Computed values

DD-r2SCANH predicts that Ag1 K1 O4 Zn3 (space group Cm) (+1.6% (010) biaxial strain) has a theoretical band-gap energy of 2.4 eV.
DSH gives MgZnO2 (space group P4/mmm) (3 + 3 superlattice) a theoretical band-gap energy of 4.9 eV. Measurements on Mg0.5Zn0.5O (alloy) find a band gap of 4.5 eV (film).
DFT-HSE06 predicts that ordered MgSe₀.₄S₀.₂Te₀.₄ (space group Cm) (remark: doubtful: it includes the strain energy of another functional's geometry) has an enthalpy of mixing ΔH_mix from the Imm2 end members Mg₅Se₃Te₂ and Mg₅S₃Te₂ of 1.632 meV/atom.
DFT-PBEsol gives Al1 Ni1 Sr2 (space group R3m) a mean atomic volume of 31 Å^3/atom.
DFT-PBEsol predicts that ordered Hg₀.₅Zn₀.₅Se₀.₃₇₅S₀.₆₂₅ (space group P1) has a theoretical band-gap energy of 0.4 eV.
PET-MAD-S 1.6 (machine-learned potential) gives Ge2 O8 Sn1 Ti1 (space group Imm2) a bulk modulus B0 of 224 GPa.
DFT (LDA) gives silver aluminum diselenide (space group P4̄m2) (-1.2% (001) biaxial strain) a mean atomic volume of 24 Å^3/atom. In experiments on unstrained AgAlSe2 (I-42d), the volume is 23.83 Å³/atom (diffraction).
DFT-PBEsol gives ordered CuAl₀.₇₅Ga₀.₂₅Ge (space group I4mm) a lowest optical phonon frequency at Γ (imaginary shown as negative) of 51.56 cm⁻¹.